Task: estimate the PBE0 result for YSc2N3 (P-3m1) (remark: doubtful: the step to a band edge, which was taken from another method's bands, may not hold here).
Answer: theoretical band gap 1.61 eV

Task: estimate the HSE06@PBE result for ZnRh₂O₄ spinel (+2% biaxial strain in the (001) plane).
Answer: theoretical band gap 2.58 eV
Experiment gives unstrained ZnRh2O4 (normal spinel, Fd-3m) a band gap of 2.1 eV (approximate value, ligand-field gap).

Q: What does r²SCAN give for LiHgC12 (P6/mmm) (on the lattice of LiZnC12)?
A: The theoretical band gap is 0.00 eV.

Q: What does PBEsol give for Ta₂Nb₃C₅ (Immm) (on the lattice of Ta2Nb3N5)?
A: The theoretical band gap is 0.00 eV.

Task: estimate the PBE result for Sn₃GeO₈ (I4̄2m).
Answer: theoretical band gap 0.70 eV

Q: What does r²SCAN give for thiospinel CuV₂S₄ (at 6 GPa)?
A: The theoretical band gap is 0.00 eV.
Experiment gives CuV2S4 (spinel, Fd-3m) at ambient pressure a band gap of 0 eV (a metal, no gap).

Q: What does LAK give for Mo₂SSe₂Te (P3m1)?
A: The theoretical band gap is 0.64 eV.

Q: What does PBE+D3(BJ) give for HgBe3S4 (P3m1)?
A: The theoretical band gap is 1.06 eV.

Task: estimate the HSE06 result for InTaC₂ (P6₃mc).
Answer: theoretical band gap 1.38 eV

Task: estimate the PBE result for RbO₄I (F4̄3m) (at 3 GPa) (remark: doubtful).
Answer: theoretical band gap 1.91 eV

Q: What does LDA give for Mo₄S₇Se (Cm) (+1.6% biaxial strain in the (100) plane)?
A: The theoretical band gap is 0.53 eV.

Q: What does GW (G0W0 from PBE) give for InBr (Cmcm) (+2% uniaxial strain along [100])?
A: The theoretical band gap is 1.79 eV.
Experimentally, unstrained InBr (Cmcm) has a band gap of 2.13 eV (single crystal, 2 K, wavelength-modulated absorption).

Task: estimate the HSE06@PBE result for InGa3O6 (R3) (-1.2% uniaxial strain along [0001]).
Answer: theoretical band gap 3.47 eV
Measurements on In0.5Ga1.5O3 (alloy, monoclinic beta-Ga2O3 type (dominant), C2/m) find a band gap of 4.55 eV (film).

Q: What does PBE give for CoB (Cmcm)?
A: The theoretical band gap is 0.00 eV.
In experiments on CoB (Pnma), the band gap is 0 eV (a metal, no gap).

Task: estimate the WC result for Y6ScInN8 (P2/m).
Answer: theoretical band gap 0.46 eV

Task: estimate the r2SCAN+D3(BJ)-ATM result for GaAs (P6₃mc) (on the lattice of InAs).
Answer: theoretical band gap 0.00 eV
When unstrained GaAs (zincblende, F-43m) is measured, the band gap is 1.42 eV (300 K, spectroscopic ellipsometry).